Within PET-MAD-S 1.6 (machine-learned potential), hexagonal silicon carbide (No. 187) is found to have an atomic volume of 9 Å³ per atom. As measured, SiC (27-layer polytype, R3m) has a volume of 10.34 Å³/atom (diffraction).
tetragonal AlGa$_{2}$P$_{3}$ (No. 119) ((001) in-plane biaxial strain of -0.75%) was studied in PBE, where its calculated E$_{gap}$ equals 1.6 eV.
Within SevenNet-0 (machine-learned potential), orthorhombic Ru$_{2}$MoTiSi$_{2}$ (No. 26) is found to have a shear modulus (VRH average) of 31.31 GPa, an E$_{Hill}$ of 89.22 GPa, a Poisson's ratio (Voigt–Reuss–Hill average) of 0.425, a longitudinal wave velocity of the polycrystalline aggregate of 5.551 km s⁻¹, a speed of sound (shear waves, polycrystal) of 2.009 km s⁻¹ and a θ$_{D}$^el of 279.6 K.
rhombohedral Tl$_{15}$Gd$_{2}$Ge$_{2}$ (No. 166) was studied in PBE+U, where its E$_{f}$ equals 0.1 eV per atom.
In4GaAlSb6 (Cm) (+1% uniaxial strain along [100]) was studied in PBEsol+D3, where its calculated E$_{gap}$ equals 0.0 eV.
tetragonal MnNaAs (No. 129) ((110) in-plane biaxial strain of +2.4%) was studied in MACE-MPA-0+D3(BJ) (machine-learned potential), where its strain energy equals 5.576 meV atom⁻¹ and its average in-plane stress (σ$_{xx}$ + σ$_{yy}$)/2 (tensile > 0) equals 1.927 GPa.
Within r²SCAN, tetragonal NaSbV$_{2}$O$_{6}$ (No. 99) is found to have a magnetic moment of 0.0 Bohr magnetons per atom.
rock-salt SnSe (Fm-3m) was studied in rev-vdW-DF2, where its atomic volume equals 27 Å³ per atom. When it is measured, the volume is 27.27 Å³/atom (diffraction).